Computed values

Experiment gives PtBi2 (P31m) a = 6.571, c = 6.171 Å (trigonal layered, noncentrosymmetric P31m, single crystal, single-crystal X-ray diffraction). r2SCAN meta-GGA predicts that PtBi2 [P31m] (remark: without dispersion, so weakly bound layers or chains may lie too far apart) has a unit-cell parameter a of 6.641 Å and a c of 6.309 Å. r²SCAN+rVV10 predicts that an isolated Rh adatom on the bare AlN(10-10) surface has a closest N separation at the diffusion saddle point (lowest-barrier hop) of 2.03 Å, a height above the topmost atom of the clean surface at the saddle point of the lowest-barrier hop of 1.90 Å, a Bader charge in the transition state (TS) of the easiest hop of -0.26 e and an abs(μ_spin) on the adatom (Hirshfeld, easiest-hop saddle) of 0.99 Bohr magnetons. r²SCAN-D4//PBE0-D3(BJ) gives the gas-phase reaction MoCl5Br → MoCl5 + Br a BDE at 298 K of 106.5 kJ/mol. r²SCAN-D4//ωB97X-D3(BJ) gives the gas-phase reaction e + GeOI2 → GeOI⁺ + I + 2e with rearrangement of the fragment ion (remark: not checked against measurements) a thermochemical threshold at 0 K of 10.48 eV. harmonic transition-state theory on optB88-vdW//rev-vdW-DF2 gives the step in which adsorbed Al(CH3)2Cl and adsorbed TaI5 react to give adsorbed Al(CH3)2ClI and adsorbed TaI4 on Al-terminated Al3Ta(110) (remark: the same calculation in rev-vdW-DF2 missed its lab check on barriers; close to its periodic image, so may depend on the cell's size; further bonds break past the saddle) a log10 of the forward rate coefficient in s⁻¹ per surface site at 200 °C, for unit coverages of the reactants of 2.9, a log10 of the forward rate coefficient in s⁻¹ per surface site at 300 °C, for unit coverages of the reactants of 4.4, a log10 of the forward rate coefficient in s⁻¹ per surface site at 400 °C, for unit coverages of the reactants of 5.5 and a log10(k_rev/s⁻¹) at 300 °C, per site at unit coverages of -6.1. scalar-relativistic PBE0 predicts that an isolated pair of neutral Pd and Os atoms (lowest electronic state found, spin-unrestricted) (remark: unlike r2SCAN's) has a net number of unpaired spins at a separation of 1.4 Å of 0.00 and a net number of unpaired spins at a separation of 1.6 Å of 2. RPBE//r²SCAN+rVV10 gives the reaction Mg(acac)* + F* → Mg vacancy + MgF(acac)(g) at a top Mg atom (originally bonded to 5 F) on MgF2 surface with (110) orientation (1.58 nm² cell) (remark: not checked against measurements) a desorption energy of the volatile etch product of 3.28 eV. optB88-vdW//rev-vdW-DF2 predicts that NH3* + O* → NH2* + OH* on Mo(111) (remark: not checked against measurements) has a ΔE of reaction with adsorbates at infinite separation of -0.10 eV. scalar-relativistic r²SCAN predicts that the Mg + Cu system (two neutral atoms in free space) (lowest electronic state found, spin-unrestricted) has a net number of unpaired spins at a separation of 0.45 Å of 1, a net number of unpaired spins at a separation of 0.5 Å of 3, a net number of unpaired spins at a separation of 0.6 Å of 3, a net number of unpaired spins at a separation of 0.7 Å of 3, a net number of unpaired spins at a separation of 0.8 Å of 3 and a net number of unpaired spins at a separation of 1.1 Å of 1. r2SCAN meta-GGA gives Si3Ge (space group P-4m2) with 4.17% of the Si atoms replaced by Te (1.5×10²¹ cm⁻³) (ordered alloy, periodic array of neutral dopants, site beside 2 Si and 2 Ge, at the undoped r2SCAN lattice, site symmetry mm2) (remark: not checked against measurements; another form is close in energy, and other methods may prefer it; rough, as the carriers share unlike valleys) an average linear lattice expansion if the cell were free to relax of 0.606 %, a fractional change in the c lattice constant if the supercell were relaxed of 0.666 %, a fractional change in lattice spacing normal to c if the supercell were relaxed of 0.575 %, a solute lattice expansion coefficient (linear strain per solute number density) of 4.02 Å^3 and a calculated change in E_g due only to the lattice strain from the dopants of 0.036 eV. PBEsol on rescaled r²SCAN geometries predicts that cleavage on the (211) plane of MgO [Fm-3m] (with a stepped cut in a cell of 5.93 × 7.27 Å) (remark: not checked against measurements) has a Griffith work of fracture after relaxation (both fracture surfaces together, lowest-energy structure identified by r2SCAN) of 4.29 J/m^2. r²SCAN on HSE06 geometries predicts that Si on Hf's site in monoclinic HfO2 [P21/c] (charge -1, spin 1/2, about C1 symmetry) has a sum of Hf atomic spin populations of 0.05 electrons, a sum of O atomic spin populations of 0.34 electrons and a sum of Si atomic spin populations of 0.61 electrons. scalar-relativistic r²SCAN predicts that an isolated pair of neutral Cl and Xe atoms (lowest electronic state found, classical scattering by the repulsive part of the potential, by centre-of-mass energy) (remark: not checked against measurements) has a σ_MT(E = 100 eV) of 4.90 Å², a σ_MT(E = 300 eV) of 2.88 Å², a σ_MT(E = 1000 eV) of 1.41 Å² and a σ_MT(E = 3000 eV) of 0.677 Å². rev-vdW-DF2 gives the reaction Si(CH3)(OCH(CH2N(CH3)2)(CH3))* → dmap* + SiCH3* on Cu(111) (dmap: 1-dimethylamino-2-propoxide) (remark: not checked against measurements) a ΔE of reaction with adsorbates at infinite separation of 0.70 eV. rev-vdW-DF2//r²SCAN+rVV10 gives the reaction HfCl4 → HfCl4* (between the inhibitors) at a full inhibitor layer of (dimethylamino)trimethylsilane (bound by SiMe3(NMe2) → SiC5H14N* + ½ H2; 2.0 per nm²) on Co(0001) (clean surface) (1.47 nm² cell) (remark: not checked against measurements; the inhibitors move aside, over an unknown barrier) a reaction energy from the separated reactants to the adsorbed products of -1.76 eV. CCSD(T)//ωB97X-D3(BJ) gives F⁻ production by DEA to gas-phase BHFCl with BHCl as the neutral fragment (remark: not checked against measurements) a thermochemical threshold at 0 K of 3.86 eV. r2SCAN meta-GGA predicts that the Mn_{Si} defect in zinc-blende Si0.5Ge0.5 (an ordered alloy, net spin 4 μB at charge -1 and 5 μB at charge -2) (remark: such values missed their lab check) has an emission linewidth at 0 K for hole capture by the -2 charge state of 0.05 eV. r2SCAN meta-GGA gives Ge-doped InAs (F-43m, 5.6×10²⁰ cm⁻³, 3.12% of In sites substituted) (periodic array of neutral dopants, at the undoped r2SCAN+rVV10 lattice) (remark: not checked against measurements) a (E_F − E_CBM)_SOC − (E_F − E_CBM)_noSOC for the rigid-band pristine host with the same number of electrons of -0.003 eV. rev-vdW-DF2//r²SCAN+rVV10 predicts that the reaction HCl(g) → Cl(surface) + 1/2 H2(g) on RuAl(110) slab, initially bare, with Cl surface coverage of 12.0 atoms per square nanometre (1.00 nm² cell) (remark: r2SCAN+rVV10 missed its lab check; a rebuilt layer, which a real surface needn't reach; r2SCAN+rVV10's magnetism here may be an artefact) has a mean energy change of the reaction on going from zero to this coverage of -1.04 eV. LAK on r²SCAN geometries predicts that an O atom (bonded to 1 In and 2 Ga; 3.10 Å from the defect) at an O vacancy holding one H (charge -1; as H on metal; the missing O was bonded to 3 In and 1 Ga; nearest metals In at 2.0 Å, Ga at 2.1 Å, In at 2.2 Å, In at 2.4 Å and Ga at 3.2 Å) in In-Ga-O in the amorphous phase (In:Ga at. ratio 1:1) (remark: such values missed their lab check; a learned potential made the glass; it may ionize in a larger cell; metals trap two of the electrons, and in HSE06 such forms are almost never as stable as charge +1) has a ¹⁷O NMR quadrupolar coupling parameter C_Q of 5.36 MHz. r2SCAN meta-GGA gives GaAs [F-43m] (in biaxial tension in (110), equal strains in the plane, free along its normal) (remark: not checked against measurements) an ideal biaxial strength (first maximum of the true stress) of 12.6 GPa, a biaxial engineering strain at peak stress of 16 % and a theoretical strength as a fraction of the biaxial elastic modulus of 0.079. a mean-field microkinetic model on r²SCAN+rVV10//rev-vdW-DF2 (worse than guessing on published processes) gives Rh thermal ALD on Rh(111) with RhCl3 as the precursor and H2 as the co-reactant (doses: 10 Pa for 2 s then 100 Pa for 10 s, with 5 s purges) (remark: this model missed its lab check; the slab's lower magnetic state isn't used; no growth of Rh; that may be false, as this functional puts deposition too far uphill) a net growth per cycle (GPC) of Rh at 100 °C of 0.00 atoms/nm². rev-vdW-DF2 predicts that an isolated Ru adatom on the bare TiN(100) surface (remark: the same calculation in r2SCAN+rVV10 missed its lab check on metal adatoms) has an E_ads (vs. isolated atom, negative = bound) of -4.226 eV. LAK on r²SCAN geometries predicts that an In atom (neighbours O at 2.12, 2.12, 2.15, 2.30, 2.33 and 2.42 Å; nearest metal In at 3.18 Å; 2.7 Å from the defect) at interstitial H (charge +1; as a hydroxyl; nearest metals In at 2.6 Å, Zn at 2.6 Å, In at 2.7 Å, In at 2.8 Å and Ga at 3.2 Å) in In-Ga-Zn oxide (amorphous, 4:1:1 metal atomic ratio) (remark: such values missed their lab check, which had only other elements; a learned potential made the glass) has a C_Q(¹¹⁵In) of -234 MHz and an EFG tensor asymmetry of 0.71.